C2H18CdN2O12S2 in No. 2, +0.8% equibiaxial strain in (001)
functional: HSE06+D3
V/N: 8.9 Å3/atom
observed: unstrained C2H18CdN2O12S2 (P-1): volume 9.09 Å³/atom (293 K, diffraction)

SnPt6W in No. 123
functional: rSCAN
remark: doubtful: it includes the strain energy of another functional's geometry
formation energy: -0.25 eV atom⁻¹

LaSiBi2 in No. 123, in the unit cell of LaGeBi2
functional: PET-OMat-S (machine-learned potential)
K_0: 50 GPa

Ti4Zr2GeAs2 in No. 38, +2% equibiaxial strain in (001)
functional: DFT (r2SCAN)
remark: doubtful: the average over energy may be far from the value at the Fermi level itself, and can even change the other way
D(E) averaged from about 0.2 eV below to about 0.2 eV above E_F: 0.400 states/eV per atom

Ir4ScMg in No. 216
functional: DFT (r2SCAN)
Poisson's ratio (Voigt–Reuss–Hill average): 0.332
aggregate compressional wave velocity V_P: 4.919 km/s
transverse acoustic velocity v_T in polycrystalline form: 2.469 km/s
Debye temperature Θ_D from the average sound velocity: 323.6 K

C4H9AsO4S in Pc
functional: r2SCAN+D3(BJ)
formation energy: -0.46 eV atom⁻¹

Pb7SSe5Te in R3m, +1.5% uniaxial strain along [0001]
functional: GFN1-xTB (tight binding)
V/N: 26.4 Å3/atom

Zr2Co4MgZn in Amm2
functional: PET-OMat-S (machine-learned potential)
formation energy: -0.21 eV atom⁻¹